Calculated properties

crystal & symmetry & functional & result & lab value \\
\hline
Ta6Cr5Fe & Immm & DFT-r2SCAN & DOS at the Fermi level 0.64 per eV per atom & - \\
Sc$_2$ZrGa$_6$ & P6/mmm & DFT-r2SCAN & per-atom electron population of the occupied Sc(3d) states 2.0; occupied Sc 3d band centre relative to E$_F$ -2.03 eV; per-atom electron population of the occupied Zr(4d) states 3.2; occupied Zr 4d band centre relative to E$_F$ -2.37 eV; per-atom electron population of the occupied Ga(4s) states 1.0; occupied Ga 4s band centre relative to E$_F$ -7.79 eV & - \\
Sr4PdGa3 & Pmm2 & DFT-r2SCAN & average QTAIM atomic volume of Sr 23.3 Å³; average QTAIM atomic volume of Pd 37.8 Å³; average QTAIM atomic volume of Ga 37.2 Å³ & - \\
Sc$_2$Pd$_8$As & P4/mmm & DFT-r2SCAN & compression modulus 161 GPa & - \\
PdAuZn$_4$ & C2/m & DFT-r2SCAN & unscreened Drude plasma energy 8.14 eV; minimum principal-axis bare plasma energy ħω_p,min 7.74 eV; lowest bulk plasmon energy 12.56 eV; localised surface plasmon Q factor (−ε$_1$/ε$_2$) for 633 nm light 1.2; solar-weighted absorptance of an optically thick sample 24 %; light transmittance τ$_v$ of a 10 nm layer 34 % & - \\
Ir$_3$Te$_2$Se$_4$ & C2/m & DFT-r2SCAN & DOS at the Fermi level 0.25 per eV per atom & - \\
ThSn2 & Cmcm & DFT-r2SCAN & absorption cross section per unit volume of a small sphere in water from 400 to 700 nm 14 μm²/μm³; absorption cross section per unit volume of a small sphere in water from 700 to 1350 nm 4.7 μm²/μm³ & - \\
YZrSbO$_6$ & P$\bar{3}$1c & DFT-r2SCAN & average QTAIM atomic volume of Y 13.0 Å³; average QTAIM atomic volume of Zr 10.1 Å³; average QTAIM atomic volume of Sb 8.9 Å³; average QTAIM atomic volume of O 14.6 Å³ & - \\
Bi2Si2O7 & C2/m & r2SCAN shifted to the HSE06 gap + spin-orbit coupling & refractive index extrapolated to infinite wavelength 2.02; clamped-ion dielectric permittivity ε(∞) 4.10; real part of the complex refractive index at 589 nm 2.09; optical anisotropy Δn in the long-wavelength limit 0.100; birefringence at 589 nm 0.107; V-number 22 & - \\
Rb3U2PuO9 & P3m1 & r2SCAN+U & formation energy per atom -3.04 eV atom⁻¹ & - \\
RbMnCl2F & P4/mmm & DFT-HSE06 & calculated energy gap 5.53 eV & - \\
ScHf$_2$NbCo$_8$ & R3m & DFT-r2SCAN & average net Bader charge per Sc atom 1.49 e; average net Bader charge per Hf atom 1.44 e; average net Bader charge per Nb atom 0.89 e; average net Bader charge per Co atom -0.66 e & - \\
C$_{12}$H$_{12}$AgCuN$_3$O$_7$ & P$\bar{1}$ & DFT-HSE06 & calculated energy gap 3.73 eV & - \\
KPb$_2$InBr$_6$ & R3 & r2SCAN+rVV10 & density of states effective mass for electrons 3.0 m_e; conduction-band effective DOS at room temperature 1.3e+20 cm^-3; energy separation to the next conduction band 0.00 eV; m$_h$ 2.7 m_e; hole DOS effective mass 2.5 m_e; effective DOS N$_v$ (T = 300 K) 1e+20 cm^-3 & - \\
Ti$_3$Ru$_2$ & P4/mmm & DFT-r2SCAN & unscreened Drude plasma energy 3.51 eV; minimum principal-axis bare plasma energy ħω_p,min 2.64 eV; lowest bulk plasmon energy 10.43 eV; solar-weighted absorptance of an optically thick sample 43 %; light transmittance τ$_v$ of a 10 nm layer 12 %; spectral width of the hyperbolic regime 0.00 eV & - \\
SrO & P63/mmc & DFT-r2SCAN & compression modulus 92 GPa & SrO (Fm-3m): bulk modulus 88 GPa (ultrasonic pulse-echo) \\